According to r²SCAN+D3(BJ), O₂S (space group Aea2) has an absorption edge at α = 10 μm⁻¹ of 3.821 eV, an optical reflectance for 589 nm light of 7.918 %, a refractive index n (λ = 589 nm) of 1.783, an optical constant k at λ = 589 nm of 0.000, a refractive index n (λ = 193 nm) of 1.198 and an optical constant k at λ = 193 nm of 0.058. Experiment gives O2S (Aea2) a refractive index of 1.48 (film, at 670 nm, 85 K, two-angle laser interferometry). According to HSE06+D3(BJ), SbP5 (space group Cm) (remark: doubtful: it includes the strain energy of another functional's geometry) has a heat of formation of 0.12 eV/atom. According to PBEsol, Cd₃Dy (space group I4/mmm) has a lattice constant a of 5.025 Å, a c-axis lattice parameter of 7.018 Å, a ρ_calc of 9.367 g/cm3, an average nearest-neighbor distance of 3.064 Å, a minimum distance from Dy to its nearest neighbors of 3.064 Å and a distance from dysprosium to the furthest atom in its first coordination sphere of 3.064 Å. According to PBEsol, CrCsO₆Te (space group P312) (at 5 GPa) has a magnetic moment per atom of 0.11 μB per atom. At the r²SCAN level, Ru4NiAl5 (space group C2/m) shows a lattice constant a of 12.57 Å, a lattice parameter b of 4.188 Å, a c-axis lattice parameter of 5.122 Å, a ρ_calc of 7.655 g/cm3, an average nearest-neighbor distance of 2.534 Å and a lattice parameter β (conventional cell) of 105.9 deg. According to PBEsol, MoRu₂ (space group C2/m) ([100] axis strained uniaxially by +2%) has a calculated band-gap energy of 0.00 eV. At the optB88-vdW level, Cd₆HgS₃Te₄ (space group R3m) (remark: doubtful: it includes the strain energy of another functional's geometry) shows a heat of formation of -0.48 eV/atom. At the rev-vdW-DF2 level, Ca₂I₆Pb (space group P-31m) shows a bulk modulus of 14 GPa.